DFT results

We ran rVV10 on AlGeTe3 [#12] and found that its volume is 30.9 Å³ per atom.

When AuGaTe2 [#122] (+3.6% uniaxial strain along [110]) is calculated with PBEsol, the volume is 29.8 Å³ per atom.

When wurtzite ZnS [P63mc] (-2.4% uniaxial strain along [11-20]) is calculated with r2SCAN, the volume is 19.3 Å³ per atom. When unstrained ZnS (P63mc) is measured, the volume is 19.81 Å³/atom (diffraction).

When AlB3N4 [#215] (-3% uniaxial strain along [111]) is calculated with PBEsol, the volume is 6.8 Å³ per atom.

When wurtzite CdSe (+1% uniaxial strain along [1-100]) is calculated with bond-order (force field), the volume is 27.7 Å³ per atom. When unstrained CdSe (P63mc) is measured, the volume is 28.05 Å³/atom (diffraction).

When TaTiSi2As2 [#99] is calculated with r2SCAN, the volume is 15.9 Å³ per atom.

When Heusler TiRu2Sn is calculated with PBEsol, the volume is 15.1 Å³ per atom.

We ran HISS on Ti6CoCuRh4 [#139] (remark: doubtful) and found that its volume is 14.7 Å³ per atom.

We ran N12 on SiO2 [#33] and found that its volume is 15.9 Å³ per atom. In the lab, SiO2 (P3121) shows a volume of 12.58 Å³/atom (diffraction).

We ran r2SCAN on LiSrP [#187] and found that its volume is 22.5 Å³ per atom.

We ran r2SCAN on ZrAgAl2 [#123] and found that its volume is 17.6 Å³ per atom.

We ran HSE06 on LaGa2Al2 [#69] and found that its volume is 20.4 Å³ per atom.

We ran PBEsol on B3 BeSe (-1.6% biaxial strain in the (110) plane) and found that its volume is 16.5 Å³ per atom.

When ZrTa5Pt2 [#115] is calculated with SG4, the volume is 17.3 Å³ per atom.

We ran r²SCAN+SOC on In4Co4BiSb3 [P-43m] (+1% uniaxial strain along [110]) and found that its volume is 19.9 Å³ per atom.

We ran PBEsol on WNbSi4 [P4/nmm] and found that its volume is 13.9 Å³ per atom.

When TiSiC2 [#186] is calculated with r2SCAN, the volume is 11.7 Å³ per atom.

We ran HSE06 on AuCu2SbS4 [I-42m] and found that its volume is 20.9 Å³ per atom.

When MgZnO2 [#160] (at 4 GPa) is calculated with r2SCAN, the volume is 11.5 Å³ per atom.

When Mg2Cd2ZnTe5 [#44] is calculated with PET-MAD-S 1.6 (machine-learned potential), the volume is 33.2 Å³ per atom.

We ran r2SCAN on Rh2CuSi [#71] and found that its volume is 12.4 Å³ per atom.

When Cu2CdSiS2Te2 [#5] is calculated with HISS, the volume is 23.3 Å³ per atom.

We ran HSE06+D3(BJ) on InAl3Se4 [P63mc] and found that its volume is 24.8 Å³ per atom.

When HfMn2S6 [#164] is calculated with r²SCAN+rVV10, the volume is 19.6 Å³ per atom.